* Ga2Te5 in C2/m: DFT-HSE06 calculated bandgap 0.8 eV [measured: Ga2Te5 (I4/m): smallest direct gap 1.36 eV (film, optical absorption corrected for scattering)]
* hexagonal HfRh6SiP3 in P-6, (10-11)-oriented surface: DFT-r2SCAN surface energy σ 1.7 J/m^2
* orthorhombic Sc2SeS2 in Immm: r2SCAN+rVV10 E_form -2.1 eV per atom
* YBO2Se in Cmc21: DFT-HSE06 V/N 19 Å^3/atom
* orthorhombic Ag3SbS4 in Pmn21: DFT-r2SCAN formation energy of the most stable exchange antisite pair 2.59 eV
* tetragonal HfNbO4 in I41md: r2SCAN+rVV10 net spin moment 0.0 μB/atom
* antiferroelectric lead zirconate, (001)-oriented surface: DFT-r2SCAN surface energy σ 0.8 J/m^2
* monoclinic Bi7O5F11 in C2: DD-r2SCANH with spin-orbit coupling calculated bandgap 5.8 eV [measured: band gap 4.05 eV (UV-vis diffuse reflectance)]